Au4AgCu2Sn5 (P3m1, trigonal), Pt_Au center (site 2 of 4), 1 in 12 / DFT (r2SCAN) / lattice parameter a: 4.231 Å / c-axis lattice parameter: 16.16 Å / average distance from the dopant site to its 8 nearest neighbors: 2.788 Å / volumetric strain based on volume per atom: -0.755 %
MgLa2Au3Ga4 (P-4m2, tetragonal) / BEEF-vdW / near-Fermi-level density of states (DOS, window half-width ≈ 0.4 eV): 0.541 states/eV per atom
BaYCuSe3 (P2_1/m, monoclinic) / hybrid DFT (HSE06) / lattice parameter a: 8.805 Å / b lattice parameter: 4.161 Å / c-axis lattice parameter: 9.233 Å / mass density: 5.363 g/cm3 / mean nearest-neighbour (NN) spacing: 2.746 Å / conventional-cell β: 105.4 deg
(101) NbMoN surface (P4/nmm, tetragonal), 11.4 Å film / optB88-vdW / WF: 4.66 eV
CdZnPb2As4 (I-4, tetragonal) / SG4 / average volume per atom: 27.8 A^3/atom
(001) Ti4In2C surface (I4_1/amd, tetragonal), 6.4 Å film / HSE12s / WF: 3.87 eV
Au2ZnSiSe4 (Pmn21) / vdW-DF-cx / calculated energy gap: 1.00 eV
ordered In0.25Ga0.75N (P3m1, trigonal), neutral Va_Ga center (site 1 of 6), 48-atom cell / hybrid DFT (HSE06) / calculated maximum gap around the Fermi energy: 0.375 eV / calculated occupied-unoccupied gap: 0.368 eV / net μ_spin per cell: 3 μ_B / maximum spin magnetic moment on a single atom: 0.532 μ_B [observed: In0.25Ga0.75N (alloy, P63mc): band gap 2.55 eV (film, 105 nm, 295 K, optical transmission)]
(001) ScMnGe surface (P4/nmm, tetragonal), 13.4 Å film / BEEF-vdW / magnetization M: 0.71 Bohr magnetons per atom
V3P (Pm-3n, cubic), neutral Va_P center, 32-atom cell / DFT (r2SCAN) / average outward breathing displacement of the defect's nearest neighbours: 0.032 Å / largest atomic shift in the host crystal: 0.033 Å
Co2PdNi4 (R-3m, rhombohedral) / DFT-PBEsol / elastic constant C13: 125.0 GPa / elastic constant C33: 413.6 GPa / elastic constant C44: 93.37 GPa / maximum spin magnetic moment on a single atom: 1.800 μ_B / Poisson's ratio (Voigt–Reuss–Hill average): 0.294 / longitudinal wave velocity of the polycrystalline aggregate: 6.147 km s⁻¹
chalcopyrite CdSnAs2, Ag_Cd center, 1 in 8 / DFT (LDA) (remark: doubtful) / net μ_spin per cell: 0.027 μ_B / maximum spin magnetic moment on a single atom: 0.003 μ_B
CoNi2Au6Ga6 (R3) / PET-OMat-S (machine-learned potential) / average volume per atom: 17.2 A^3/atom
(11-20) Pd2NiAu surface (R-3m, rhombohedral), 5.5 Å film / HSE12s (remark: doubtful) / WF: 4.46 eV
WO3 (Pm-3m, cubic), Mn_W center, 1 in 8 / PBEsol0 (remark: doubtful: the moment doesn't fit the electron count, so bands are partly filled on this k-mesh) / calculated maximum gap around the Fermi energy: 1.153 eV / calculated occupied-unoccupied gap: 0.000 eV / net μ_spin per cell: 2.5 μ_B / maximum spin magnetic moment on a single atom: 2.776 μ_B [observed: undoped WO3 (P21/c): band gap 2.7 eV]
(100) BaYb2NiO5 surface (Immm, orthorhombic), 7.4 Å film / optPBE-vdW (remark: doubtful: the cells may be in different spin or electronic states, so their differences needn't come from the stated change; 4f levels left out) / ionization potential (IP): 3.98 eV
La2Au3AgSi4 (P-4m2, tetragonal), Pd_Au center (5-fold site), 1 in 12 / r²SCAN+SOC / near-Fermi-level density of states (DOS, window half-width ≈ 0.4 eV): 0.319 states/eV per atom
TiS2I2 (C2/m, monoclinic), isolated sheet, 1 layer / r²SCAN+D3(BJ) / mean nearest-neighbour (NN) spacing: 2.437 Å / thickness between the outermost atoms: 3.849 Å / lattice parameter a: 7.115 Å / b lattice parameter: 11.83 Å
PdAl2 (Fm-3m, cubic), Zr_Al center, 1 in 16 / DFT (r2SCAN) / lattice parameter a: 5.948 Å / average distance from the dopant site to its 4 nearest neighbors: 2.635 Å / volumetric strain based on volume per atom: 2.333 %
(010) Bi2InSbTe6 surface (Imm2, orthorhombic), 9.5 Å film / MACE-MPA-0 (machine-learned potential) (remark: doubtful: the cells may differ in a second way, such as a distortion that only some of them made, so their differences needn't come from the stated change) / E_surf: 0.16 J/m2
ReSeTe, isolated sheet / hybrid DFT (HSE06) / EA: 3.62 eV
ordered PtGe0.5Sn0.5 (Pmmn, orthorhombic) / DFT (r2SCAN) / average volume per atom: 18.7 A^3/atom
Ta2NbWSe8 (Pmm2, orthorhombic), N_Se center (next to 1 Ta and 2 W), 1 in 16 / r²SCAN+rVV10 / energy of substitution: 1.03 eV
KCuO2, (100) film, about 9 Å thick, with Cs for the outermost K / DFT (r2SCAN) / calculated energy gap: 0.95 eV